DFT results

wurtzite ZnS in P63mc, +1% uniaxial strain along [0001] by DFT (PBEsol) => bulk modulus 78 GPa [lab value: unstrained ZnS (P63mc): bulk modulus 76 GPa (single crystal)]
Al3Cu2Ru in P4/mmm by DFT (PBEsol) => bulk modulus 155 GPa
hexagonal PdTe by DFT (PBEsol) => bulk modulus 116 GPa
rutile GeO2 in P42/mnm, at 6 GPa by DFT (PBEsol) => bulk modulus 261 GPa [lab value: GeO2 (rutile, P42/mnm) at ambient pressure: bulk modulus 258.85 GPa (293 K, adiabatic, Hill average of single-crystal constants, ultrasonic pulse)]
2H-GaSb by PET-OMAD-S (machine-learned potential) => bulk modulus 48 GPa [lab value: GaSb (F-43m): bulk modulus 57 GPa]
TaTiW2 in P4mm by SevenNet-0 (machine-learned potential) => bulk modulus 201 GPa
α-Al by DFT (PBEsol) => bulk modulus 84 GPa [lab value: bulk modulus 72.2 GPa (fcc, 298 K)]
ordered Sc0.5In0.5N in P3m1 by DFT (PBEsol) => bulk modulus 139 GPa
AlBP2 in P-4m2, ε_[100] = +2%, uniaxial by DFT (PBEsol) => bulk modulus 110 GPa
KMgP in P4/nmm by PET-OMAD-S (machine-learned potential) => bulk modulus 30 GPa
CN2Ta2W in P3m1 by DFT (r2SCAN) => bulk modulus 368 GPa
half-Heusler TaFeSb in F-43m by DFT (LDA) => bulk modulus 204 GPa
diamond (C) by DFT (PBEsol) => bulk modulus 451 GPa [lab value: bulk modulus 442 GPa (diamond)]
N4TiY3 in Pm-3m by DFT (PBE) => bulk modulus 176 GPa
O4SZn in I-4 by DFT (PBEsol) => bulk modulus 19 GPa
NaCl-type CsF by DFT (PBE) => bulk modulus 21 GPa [lab value: bulk modulus 23.89 GPa (NaCl structure, 298 K, from single-crystal elastic constants)]
cubic BP, at p = 5 GPa by DFT (PBE) => bulk modulus 180 GPa [lab value: BP (cubic zinc-blende, F-43m) at ambient pressure: bulk modulus 179 GPa (single crystal, 300 K, single-crystal synchrotron XRD in diamond anvil cell)]
B2 ScAg in Pm-3m by PET-MAD-S 1.6 (machine-learned potential) => bulk modulus 78 GPa
PbFCl-type FIPb by DFT (PBEsol) => bulk modulus 20 GPa
C2VW in Pmm2 by PET-MAD-S 1.6 (machine-learned potential) => bulk modulus 275 GPa
ordered Sn0.625Si0.375 in P-43m by DFT (PBEsol) => bulk modulus 55 GPa
CLi in Immm, under biaxial strain of -0.8% in the (001) plane by DFT (PBEsol) => bulk modulus 47 GPa [lab value: unstrained CLi (Immm): bulk modulus 39 GPa (powder, synchrotron XRD in a diamond anvil cell)]
ordered Si0.5Ge0.5 in Pmma by DFT (PBEsol) => bulk modulus 81 GPa
AlCuPt in P3m1 by DFT (r2SCAN) => bulk modulus 167 GPa
TaTiWC3 in I4mm by DFT (PBEsol) => bulk modulus 331 GPa
C2TiV in P-4m2 by PET-MAD-S 1.6 (machine-learned potential) => bulk modulus 199 GPa
rock-salt CaS in Fm-3m by DFT (PBE) => bulk modulus 57 GPa [lab value: bulk modulus 64 GPa]
fluorite-type F2Pb by PET-OMAD-S (machine-learned potential) => bulk modulus 68 GPa [lab value: bulk modulus 61 GPa (fluorite, mean cation polyhedral modulus, equals crystal's by symmetry)]
ordered Sn0.25Si0.75 in P3m1 by DFT (PBEsol) => bulk modulus 73 GPa
CsCl-type BrCs in Pm-3m, at p = 4 GPa by DFT (PBE) => bulk modulus 30 GPa [lab value: BrCs (Pm-3m) at ambient pressure: bulk modulus 15.8 GPa (single crystal, 286 K, from single-crystal elastic constants)]
ordered Sn0.5Ge0.25Si0.25 in P-4m2, under biaxial strain of +2.4% in the (001) plane by DFT (PBEsol) => bulk modulus 50 GPa
Li4I3Br in Pm-3m by PET-OMAD-S (machine-learned potential) => bulk modulus 23 GPa